## ScAu2In, thin (110)-oriented layer, approx. thickness 7 Å, Li instead of the outermost Au
AM05 results
remark: doubtful
density of states within about 0.2 eV of the Fermi level: 0.837 states/eV per atom

## Bi3Y2LuO9 [P31m, trigonal]
SevenNet-0 (machine-learned potential) results
bulk modulus: 119 GPa

## Cu2InAlO4(10-10) surface [P-3m1, trigonal], film 13.3 angstroms in thickness
r2SCAN+D3(BJ)-ATM results
electron affinity: 4.19 eV

## C1b NiMnSb
DFT-r2SCAN results
density of states within about 0.4 eV of the Fermi level: 0.265 states/eV per atom
largest spin moment on one atom: 3.887 μB
measured: ordered moment = 3.85 μB (for Mn, XMCD sum rules)